Calculated properties

RbBeP (space group #194) was studied in MACE-MPA-0 (machine-learned potential), where its volume equals 22.6 Å³ per atom.
Ta12CoRh3 (space group Fm-3) was studied in r²SCAN, where its volume equals 16.8 Å³ per atom.
Within rVV10, C4H10N4Se2 (space group #2) (at a pressure of 4 GPa) is found to have a volume of 8.9 Å³ per atom.
ordered CuGa2S3I0.5Br0.5 (space group #1) (at a pressure of 6 GPa) was studied in PBEsol, where its volume equals 19.8 Å³ per atom.
MnFe3B4 (space group #8) was studied in r²SCAN, where its volume equals 8.2 Å³ per atom.
BaCa2Sn (space group #63) was studied in AM05, where its volume equals 38.5 Å³ per atom.
Within PBEsol, Co3Pd2 (space group #166) ((11-20)-layered antiferromagnetic order) is found to have a volume of 12.3 Å³ per atom.
Experiment gives C10H8Br2Fe (P21) a volume of 11.53 Å³/atom (100 K, diffraction). C10H8Br2Fe (space group #4) was studied in PET-OMat-S+D3(BJ) (machine-learned potential), where its volume equals 11.3 Å³ per atom.
Within PET-OMat-S (machine-learned potential), W2Mo2CrC5 (space group #38) (-4.5% biaxial strain parallel to (001)) is found to have a volume of 9.4 Å³ per atom.
Within r²SCAN, B2PN (space group #122) is found to have a volume of 8.6 Å³ per atom.
CaAgAsS4 (space group I-4) (I-4 order with 100% unlike pairs) was studied in HSE06, where its volume equals 28.4 Å³ per atom.
As measured, unstrained MgGeO3 (C2/c) has a volume of 10.88 Å³/atom (293 K, diffraction). MgGeO3 (space group P21/m) (+1.5% uniaxial strain along [010]) was studied in MACE-MPA-0+D3(BJ) (machine-learned potential), where its volume equals 12.4 Å³ per atom.